DFT results

Within N12, Sr2AgBi (P4/mmm) (input structure: variant 1 in space group P4/mmm) (remark: without LO-TO splitting) is found to have a maximum zone-center phonon frequency (no LO-TO splitting) of 113 cm⁻¹.
Mg2ScWO6 (C2/m) was studied in SevenNet-0 (machine-learned potential) (remark: without LO-TO splitting), where its maximum zone-center phonon frequency (no LO-TO splitting) equals 763 cm⁻¹.
Within PET-OMat-S+D3(BJ) (machine-learned potential), Cs2Sb2TeSe3 (P1) (remark: without LO-TO splitting) is found to have a maximum zone-center phonon frequency (no LO-TO splitting) of 222 cm⁻¹.
C4H4I2HgN2 (C2/c) was studied in HSE06+D3(BJ) (remark: without LO-TO splitting), where its maximum zone-center phonon frequency (no LO-TO splitting) equals 3233 cm⁻¹.
Within MACE-MPA-0 (machine-learned potential), Mn3Co4Ga (P4/mmm) (remark: without LO-TO splitting) is found to have a maximum zone-center phonon frequency (no LO-TO splitting) of 285 cm⁻¹.
Cu4ZnGe (P-1) was studied in PET-OMat-S (machine-learned potential) (remark: without LO-TO splitting), where its maximum zone-center phonon frequency (no LO-TO splitting) equals 226 cm⁻¹.
Within SevenNet-0 (machine-learned potential), B6AlPSb6 (Imm2) (remark: without LO-TO splitting) is found to have a maximum zone-center phonon frequency (no LO-TO splitting) of 560 cm⁻¹.
La4SbP2Se (P2/m) was studied in DFT-PBEsol (remark: without LO-TO splitting), where its maximum zone-center phonon frequency (no LO-TO splitting) equals 249 cm⁻¹.
LaIrAg (Imma) was studied in DFT-HSE06 (remark: without LO-TO splitting), where its maximum zone-center phonon frequency (no LO-TO splitting) equals 261 cm⁻¹.
CaPdNi (Imma) was studied in SevenNet-0 (machine-learned potential) (remark: without LO-TO splitting), where its maximum zone-center phonon frequency (no LO-TO splitting) equals 217 cm⁻¹.
Within EAM (force field), TaCo8 (I4/mmm) (remark: without LO-TO splitting) is found to have a maximum zone-center phonon frequency (no LO-TO splitting) of 270 cm⁻¹.
Within PET-OMat-S (machine-learned potential), NbAs (I41md) (remark: without LO-TO splitting) is found to have a maximum zone-center phonon frequency (no LO-TO splitting) of 270 cm⁻¹. Measurements on NbAs (I41md) find a highest zone-centre phonon of 268.2 cm⁻¹ (non-centrosymmetric body-centred tetragonal (NbAs type), single crystal, 300 K, polarized micro-Raman).
Se2F (C2/m) was studied in rev-vdW-DF2 (remark: without LO-TO splitting), where its maximum zone-center phonon frequency (no LO-TO splitting) equals 292 cm⁻¹.
LaCu2Ga2 (P4/nmm) was studied in DFT-PBEsol (remark: without LO-TO splitting), where its maximum zone-center phonon frequency (no LO-TO splitting) equals 218 cm⁻¹.
Within PET-OMat-S (machine-learned potential), Ga4NAs2Sb (R3m) (remark: without LO-TO splitting) is found to have a maximum zone-center phonon frequency (no LO-TO splitting) of 560 cm⁻¹.
Within EAM (force field), hcp Mg (under biaxial strain of +2% in the (0001) plane) (remark: without LO-TO splitting) is found to have a maximum zone-center phonon frequency (no LO-TO splitting) of 323 cm⁻¹. When unstrained Mg (hcp, P63/mmc) is measured, the highest zone-centre phonon is 7.23 THz (290 K, Γ3+ mode, from force-constant fit to measured phonon data).
Pb2Cd3SnTe6 (P3m1) was studied in PET-OMAD-S (machine-learned potential) (remark: without LO-TO splitting), where its maximum zone-center phonon frequency (no LO-TO splitting) equals 136 cm⁻¹.
C10H12P2 (P-1) was studied in r²SCAN+D3(BJ) (remark: without LO-TO splitting), where its maximum zone-center phonon frequency (no LO-TO splitting) equals 3182 cm⁻¹.
Within PET-MAD-S 1.6+D3(BJ) (machine-learned potential), Cs3LiPd2H4 (Amm2) (remark: without LO-TO splitting) is found to have a maximum zone-center phonon frequency (no LO-TO splitting) of 1735 cm⁻¹.
Within DFT-HSE06, HfVAg (P4/nmm) (remark: without LO-TO splitting) is found to have a maximum zone-center phonon frequency (no LO-TO splitting) of 334 cm⁻¹.
Within PET-OMat-S+D3(BJ) (machine-learned potential), orthorhombic HgO (remark: without LO-TO splitting) is found to have a maximum zone-center phonon frequency (no LO-TO splitting) of 559 cm⁻¹.
Hf4Fe4Cu2Rh2AlIn3 (Fmm2) was studied in PET-OMat-S (machine-learned potential) (remark: not the ground state; without LO-TO splitting), where its maximum zone-center phonon frequency (no LO-TO splitting) equals 288 cm⁻¹.
RuAsS (P21) was studied in PET-OMat-S (machine-learned potential) (remark: without LO-TO splitting), where its maximum zone-center phonon frequency (no LO-TO splitting) equals 427 cm⁻¹.
Within MACE-MPA-0 (machine-learned potential), Mo2CrRhN (P4/mmm) (remark: without LO-TO splitting) is found to have a maximum zone-center phonon frequency (no LO-TO splitting) of 470 cm⁻¹.